| compound | symmetry | case | method | remark | magnetization M [μB/atom] | experiment |
|---|---|---|---|---|---|---|
| Mn3BN3 | P4/mmm | - | r2SCAN meta-GGA | - | 1.53 | - |
| tetragonal Sr3MoCrO7 | I4mm, No. 107 | - | r2SCAN meta-GGA | - | 0.00 | - |
| cubic CuNi7 | Fm-3m, No. 225 | - | WC | - | 0.49 | - |
| cubic WFe2Al | Fm-3m, No. 225 | - | WC | not the ground state | 0.22 | - |
| FePtPdNi | Pmmm | - | LDA (VWN) | - | 1.15 | - |
| rhombohedral CrF3 | R-3c, No. 167 | - | DFT (PBE) | - | 0.00 | - |
| Ba3SrCrO6 | C2/c | - | r2SCAN meta-GGA | - | 0.18 | - |
| HfVS4 | P21/m | - | r2SCAN meta-GGA | - | 0.17 | - |
| tetragonal ZrFeAuIn | P4mm, No. 99 | - | DFT (PBEsol) | - | 0.31 | - |
| trigonal CdMnAsCl | P3m1, No. 156 | cell parameters taken from CdZnAsCl | DFT-LDA | - | 1.24 | - |
| La2RuAlO6 | P4/mmm | - | DFT (PBE) | doubtful | 0.00 | - |
| LiFeP2O7 | P21 | - | PBE+U | - | 0.00 | - |
| L11 CoPt | R-3m, No. 166 | - | DFT (PBE) | - | 1.08 | CoPt (L1_0, P4/mmm): saturation moment per atom 0.95 μB (sample only partially ordered, neutron diffraction) |
| VSeTe | - | two-dimensional (2D) nanosheet | DFT (PBEsol) | - | 0.28 | - |
| tetragonal KCoF3 | P4/mmm, No. 123 | -1% strain applied along the [100] axis | AM05 | - | 0.00 | - |
| MnCo2Pd | P4mm | +3% uniaxial strain along [110] | r2SCAN meta-GGA | - | 1.97 | - |
| monoclinic Hf2TiMoSi2 | P21/m, No. 11 | +1.2% biaxial strain parallel to (010) | DFT (PBE) | - | 0.08 | - |
| Fe3Sn | Fm-3m | - | r2SCAN meta-GGA | - | 1.90 | Fe3Sn (P63/mmc): saturation moment per atom 1.7 μB (single crystal, 2 K, SQUID magnetometry) |
| AuFeMn2O6 | R3 | - | HSE06 hybrid DFT | - | 0.10 | - |
| orthorhombic TiMoCo2Al4 | Pmm2, No. 25 | - | DFT (PBE) | - | 0.23 | - |
| tetragonal Mn2PtPd5 | P4/mmm, No. 123 | - | LDA (VWN) | - | 1.04 | - |
| orthorhombic Fe2Pt3PdNi2 | Pmm2, No. 25 | - | DFT (PBE) | - | 1.16 | - |
| hexagonal MgNiAsCl | P-6m2, No. 187 | - | SCAN | doubtful | 0.44 | - |
| TiNiAl | Amm2 | +3% uniaxial strain along [010] | DFT (PBE) | - | 0.19 | - |